At the MS-PBEl level, AgCoIrNi [Pmm2, No. 25] shows a magnetic moment of 0.8 μB/atom.

At the GGA-PBEsol level, CuF6P [Fm-3m, No. 225] shows a calculated VBM–CBM gap of 0.7 eV.

At the HSE level, La2SeSPo [Cm] shows a calculated VBM–CBM gap of 2.3 eV.

At the GGA-PBEsol level, Cu2Ga3Y [P6/mmm, No. 191] shows an enthalpy of formation of -0.4 eV atom⁻¹.

According to HSE, CaMgRb2Sb2 [P-4m2, No. 115] has a calculated direct gap E_g,dir of 1.816 eV.

According to HSE06+D3(BJ), BrHIIn [R3m, No. 160] (remark: doubtful: it relaxed to a cell whose proportions differ from the given one's by over 8%) has an enthalpy of formation of -0.3 eV atom⁻¹.

At the r²SCAN level, In3Sr [R-3m, No. 166] shows a D_calc of 5.848 g/cm³, a mean distance to the closest neighbouring atom of 3.089 angstrom, a cell length a of 4.806 angstrom, a unit-cell edge length c of 18.40 angstrom and an average nearest-neighbor distance at the 6-coordinate In site of 3.123 angstrom.

Measurements on GeSe (gamma, hexagonal layered, P63mc) find a highest zone-centre phonon of 269 cm⁻¹ (Raman spectroscopy). At the LDA level, GeSe [Pmn21, No. 31] (remark: doubtful; without LO-TO splitting) shows a maximum zone-center phonon frequency (no LO-TO splitting) of 144 cm-1.

According to HSE, Al2SiSnSr [P3m1, No. 156] has a bulk modulus of 52 GPa.

According to r²SCAN, Mo5Pt3 [Cmmm, No. 65] has an enthalpy of formation of -0.2 eV atom⁻¹.

According to GGA-PBEsol, NbRe4 [I4/mmm] has a lowest zone-center optical phonon frequency (negative if imaginary) of 88.29 cm-1.

According to MACE-MPA-0 (machine-learned potential), GeB2ZrS3O3 [P1] has a G_VRH of 16.76 GPa, an E_VRH of 41.75 GPa, a Hill-averaged Poisson ratio of 0.245, a polycrystalline P-wave velocity of 3.973 km/s, an aggregate shear-wave velocity V_S of 2.307 km/s and a Θ_D (elastic) of 294.2 K.

At the GGA-PBEsol level, HfMgPd2 [Fm-3m, No. 225] (+2% biaxial strain in the (111) plane) shows an atomic volume of 17 Å³ per atom.

According to HSE, GeSi3 [P-6m2, No. 187] (-3% biaxial strain in the (0001) plane, other dimensions held) has a calculated VBM–CBM gap of 0.9 eV.

According to PET-MAD-S 1.6 (machine-learned potential), H6In2Ra [R3m, No. 160] (remark: without LO-TO splitting) has a maximum zone-center phonon frequency (no LO-TO splitting) of 1686 cm-1.

According to PBEsol+DMFT, LaNi2 [Fd-3m, No. 227] (on the lattice of LaRh2) has a largest lasting magnetic moment of any d shell in the paramagnetic regime of 0.084 μB, a maximum short-time (τ = 0) d-shell moment of 1.033 μB and a quasiparticle mass enhancement of 1.412.